ordered Sn0.25Ge0.75 (space group P-6m2) | RPBE | volume 27.9 Å³ per atom
SnGe9 (space group Imm2) | DFT (r2SCAN) | volume 24.0 Å³ per atom
Co5Cu (space group P-3m1), +0.8% biaxial strain in the (0001) plane | MACE-MPA-0 (machine-learned potential) | volume 11.2 Å³ per atom
Ag5 Ge2 (space group R-3m), +1% biaxial strain in the (10-10) plane | PET-OMat-S (machine-learned potential) | volume 19.0 Å³ per atom
ordered WS1.5Se0.5 (space group Imm2) | rev-vdW-DF2 | volume 18.7 Å³ per atom
L10 FeNi (space group P4/mmm), -3% uniaxial strain along [110] | DFT (PBE) | volume 11.3 Å³ per atom [expt.: unstrained FeNi (P4/mmm): volume 11.49 Å³/atom (diffraction)]
rock-salt TiN (space group Fm-3m) | r2SCAN+rVV10 | volume 9.5 Å³ per atom [expt.: volume 9.51 Å³/atom (diffraction)]
As1 Mn1 Ni1 (space group P-62m), at 6 GPa | PET-OMat-S (machine-learned potential) | volume 12.5 Å³ per atom